DFT results

At the HSE06+D3 level, InS (P6$_{3}$/mmc, No. 194) (pressurized to 2 GPa) shows a calculated smallest direct gap of 1.805 eV and a m$_{h}$* (harmonic average over directions) of 0.355 m_e. In the lab, InS (Pnnm) at ambient pressure shows a smallest direct gap of 2.45 eV (single crystal, 290 K, electroreflectance).
At the LC-ωPBE level, Al$_{4}$GaAs$_{4}$Sb (Imm2, No. 44) (remark: doubtful: the k-mesh, or the interpolation on it, may be too coarse) shows a calculated smallest direct gap of 7.293 eV.
According to HSE06, Sb$_{4}$Se$_{4}$TeS (C2/m, No. 12) has a calculated smallest direct gap of 0.309 eV.
According to HSE06, HfAg$_{2}$TeO$_{6}$ (Fm-3m, No. 225) has a calculated smallest direct gap of 3.751 eV and a m$_{h}$* (harmonic average over directions) of 1.650 m_e.